LDA predicts that rhombohedral InGaPAs (R3m) has a ΔHf of -0.3 eV/atom.
PBE predicts that hexagonal molybdenum mononitride (MoN) (P63/mmc) (+2% biaxial strain in the (0001) plane) has an average volume per atom of 10 Å³/atom. Experiment gives unstrained MoN (P63mc) a volume of 10.01 Å³/atom (diffraction).
LDA predicts that trigonal InGaAs2 (P3m1) has a ΔHf of -0.2 eV/atom.
PBE predicts that rock-salt silver iodide (remark: without LO-TO splitting) has an ω_max(Γ) of 51 cm⁻¹. Experimentally, AgI (P63mc) has a highest zone-centre phonon of 112 cm⁻¹ (nanostructure, Raman scattering).
PBE predicts that orthorhombic PtAuSn8 (C222) has a D_calc of 8.702 g/cm3, a nearest-neighbor distance averaged over all atoms of 2.842 Å, a cell parameter a of 6.570 Å, a lattice parameter b of 11.76 Å, a lattice parameter c of 6.629 Å and a mean Pt-site bond distance (CN = 8) of 2.835 Å.
PBE predicts that ZrTi2O6 (C222) has a D_calc of 2.387 g/cm3, a nearest-neighbor distance averaged over all atoms of 1.837 Å, a cell parameter a of 5.819 Å, a lattice parameter b of 10.41 Å, a lattice parameter c of 6.500 Å and a mean Ti-site bond distance (CN = 4) of 1.822 Å. In the lab, ZrTi2O6 (srilankite, Pbcn) shows a density of 4.77 g/cm³.
MACE-MPA-0 (machine-learned potential) gives monoclinic ZrSi3O8 (C2) an average volume per atom of 18 Å³/atom.
PBEsol gives monoclinic LaCu2AlO4 (C2/m) (at 2.5 GPa) a calculated Eg of 1.5 eV.
optB88-vdW gives hexagonal SbB2As3 (P-6m2) an average volume per atom of 23 Å³/atom.
BLYP predicts that Cu3Au-type Pt3Zn has a mean carrier speed at the Fermi energy of 4.015 10⁵ m/s, a polycrystalline shear modulus in the Voigt-Reuss-Hill approximation of 46.78 GPa, a Hill-averaged Young's modulus of 129.3 GPa, an elastic stiffness constant C11 of 218.2 GPa, an elastic stiffness constant C12 of 163.8 GPa and an elastic stiffness constant C44 of 67.25 GPa.
SevenNet-0 (machine-learned potential) gives hexagonal niobium nitride (NbN) (P63mc) a polycrystalline shear modulus in the Voigt-Reuss-Hill approximation of 40.08 GPa, a Hill-averaged Young's modulus of 112.8 GPa, an energy relative to the WC-type phase of 244.3 meV atom⁻¹, a Poisson's ratio from the Hill-averaged bulk and shear moduli of 0.407, an aggregate compressional wave velocity VP of 6.220 km/s and a transverse sound velocity vt of the polycrystalline aggregate of 2.461 km/s. Experiment gives NbN (hexagonal epsilon-NbN, P63/mmc) a shear modulus of 200.5 GPa (ceramic, 300 K, ultrasonic interferometry), a Poisson's ratio of 0.272 (ceramic, 300 K, ultrasonic interferometry), a longitudinal speed of sound of 8.77 km/s (ceramic, 300 K, ultrasonic interferometry) and a transverse speed of sound of 4.91 km/s (ceramic, 300 K, ultrasonic interferometry). Experiment gives NbN (ε, hexagonal, P63/mmc) a Young's modulus of 480 GPa.
PBEsol gives orthorhombic TiNiGe2 (Pmn21) an average volume per atom of 14 Å³/atom.
PBE predicts that CdI2-type hafnium disulfide (-3% biaxial strain in the (0001) plane) has an electron effective mass of 0.41 m_0.
PBE gives trigonal lanthanum indate (LaInO3) (P3m1) an electron effective mass of 0.28 m_0.
PBEsol predicts that tetragonal barium iron niobate (Ba2FeNbO6) (P4/mmm) (+0.8% biaxial strain in the (001) plane) has a magnetic moment of 0.4 μ_B/atom.
PET-MAD-S 1.6 (machine-learned potential) predicts that monoclinic Ga4P2AsSb (Cm) has an average volume per atom of 23 Å³/atom.
PBE0 predicts that trigonal InBNP (P3m1) has a calculated Eg of 1.4 eV.
PET-OMat-S (machine-learned potential) predicts that Nb3Ru2Al7 (Fmmm) (remark: without LO-TO splitting) has an ω_max(Γ) of 358 cm⁻¹.
PBE gives L21 NbFe2Al a D_calc of 7.417 g/cm3, a nearest-neighbor distance averaged over all atoms of 2.563 Å, a cell parameter a of 5.919 Å and a mean Nb-site bond distance (CN = 8) of 2.563 Å.
PBE+U gives orthorhombic CuHgMnO4 (Cmcm) an average volume per atom of 14 Å³/atom.
r²SCAN gives rhombohedral TaMoC2 (R-3m) (+1.2% biaxial strain in the (10-10) plane) an electronic density of states at the Fermi level N(EF) of 0.423 states/eV per atom and a mean carrier speed at the Fermi energy of 6.334 10⁵ m/s.
r²SCAN gives Mg3ZnS4 (P3m1) an electron effective mass of 0.26 m_0.
LDA gives CuPt-ordered GaAlAs2 (at 1 GPa) an average volume per atom of 22 Å³/atom.
PW91 gives orthorhombic Al3PAs2 (Imm2) a hole effective mass (harmonic mean over directions) of 0.281 m_0.
PBE predicts that cubic Pb2SrIrO6 (Fm-3m) (at 12 GPa) has a density of states N(E) averaged over approximately EF ± 0.2 eV of 0.535 states/eV per atom.
HSE06@PBE gives rutile tin dioxide (P42/mnm) (+2.4% shear strain between [001] and [100]) a calculated minimum vertical band gap of 2.720 eV. Experimentally, unstrained SnO2 (rutile, P42/mnm) has a band gap of 3.5 eV.
r²SCAN predicts that trigonal PbSi5C3Ge3 (P3m1) (remark: doubtful: it includes the strain energy of another functional's geometry) has a ΔHf of 0.4 eV/atom.
LDA gives tetragonal HfZrN2 (P4/nmm) a density of states N(E) averaged over approximately EF ± 0.2 eV of 0.310 states/eV per atom.
PBEsol gives face-centered cubic gold a density of states N(E) averaged over approximately EF ± 0.2 eV of 0.284 states/eV per atom, a mean carrier speed at the Fermi energy of 13.36 10⁵ m/s, a polycrystalline shear modulus in the Voigt-Reuss-Hill approximation of 24.07 GPa, a Hill-averaged Young's modulus of 69.07 GPa, an elastic stiffness constant C11 of 194.7 GPa and an elastic stiffness constant C12 of 168.0 GPa. As measured, Au (Fm-3m) has a shear modulus of 28 GPa (fcc, 293 K), a Young's modulus of 78 GPa (293 K), a C11 of 186 GPa (single crystal, 298 K, adiabatic) and a C12 of 157 GPa (fcc).
PET-OMat-S (machine-learned potential) predicts that stishovite (silica) (-1.5% uniaxial strain along [100]) has an average volume per atom of 8 Å³/atom. As measured, unstrained SiO2 (P42/mnm) has a volume of 7.75 Å³/atom (diffraction).
SevenNet-l3i5+D3(BJ) (machine-learned potential) gives HfO2 (I41/amd) a total energy with respect to the rutile-type structure of 381.7 meV atom⁻¹.
r²SCAN gives SrAlSnH (P3m1) a hole effective mass (harmonic mean over directions) of 0.192 m_0, a polycrystalline shear modulus in the Voigt-Reuss-Hill approximation of 34.41 GPa, a Hill-averaged Young's modulus of 82.20 GPa, an elastic stiffness constant C11 of 118.7 GPa and an elastic stiffness constant C12 of 31.27 GPa.